Crystal & Space group & System & lab value & Functional & Remark & Result \\
\hline
ordered Mg0.4Cd0.2Zn0.4S & Cm, no. 8 & - & - & DD-r²SCANH with spin-orbit coupling & - & minimum direct energy gap less the fundamental gap with the dielectric-dependent hybrid DD-r²SCANH 0.00 eV \\
TiGa4O8 & C2/m, no. 12 & ion: Cu, by: interstitial, directions: 1 & - & r²SCAN (on a learned potential's structures, which DFT didn't relax again where its forces were small, with any size correction from that potential's own relaxations) & - & copper interstitial migration energy along the most favorable pathway 0.141 eV \\
VBa2O4 & P2_1/c, no. 14 & - & - & r2SCAN & - & theoretical density 5.35 g/cm^3; E_compound − E_competing phases -7 meV atom⁻¹; E_coh 5.86 eV/atom \\
Cd8Te7S & F-43m & (110) surface & - & r2SCAN & - & E_surf 0.3 J m⁻² \\
K2Cd2O3 & P21/c & - & - & r2SCAN & - & theoretical density 4.58 g/cm^3; E_compound − E_competing phases 0 meV atom⁻¹; E_coh 3.05 eV/atom \\
chalcopyrite copper aluminum sulfide & I-42d, no. 122 & - & band gap 3.5 eV (optical absorption and thermoreflectance) & HSEsol & - & theoretical energy gap 3.1 eV \\
MnZr3P8O28 & P1, no. 1 & - & - & r2SCAN & - & formation energy from the elements -2.7 eV/atom \\
Sn13Co2 (20-1) surface & P-1, no. 2 & no spin & - & r2SCAN & - & E_surf 0.6 J m⁻² \\
Al2CaAs2O7 (11-26) surface & R-3c, no. 167 & - & - & r2SCAN & - & E_surf 0.7 J m⁻² \\
Mn5Si3O12 & I4_1/a, no. 88 & - & - & r²SCAN+U & the magnetic order is undecided & net spin moment 1.1 Bohr magnetons per atom \\
ordered PbZr0.8Ti0.2O3 & Cm, no. 8 & - & - & HSE06 & - & theoretical energy gap 4.0 eV \\
TcPt15Se16 & Fmmm, no. 69 & - & - & r2SCAN & - & max. atomic moment 2.25 μB; saturation magnetisation μ_0M_s 0.00 T; ferromagnetic stabilization energy relative to the lowest competing magnetic order -4 meV per magnetic atom \\
Nb2Mg4O9 & P-3c1, no. 165 & aluminum at an interstitial site (Al_i) & - & the study of a defect (r²SCAN, against HSE06's band edges) & - & defect formation energy E_f (E_F at midgap, most favorable chemical potentials) -0.95 eV; formation energy of the interstitial with the Fermi level at midgap, referenced to the pure element -3.43 eV \\
Pd3Sr2Sb2As & Immm, no. 71 & - & - & r2SCAN & - & net spin moment 0.0 Bohr magnetons per atom \\
ZrGe & Pnma & (210) surface & - & the study of adsorption in BEEF-vdW (on RPBE's structures) & - & σ_BEEF-vdW(ΔE_ads(H)) 0.06 eV \\
Mo31CrO48 & R3, no. 146 & - & - & r²SCAN+U & - & max. atomic moment 2.45 μB; saturation magnetisation μ_0M_s 0.00 T; ferromagnetic stabilization energy relative to the lowest competing magnetic order -200 meV per magnetic atom \\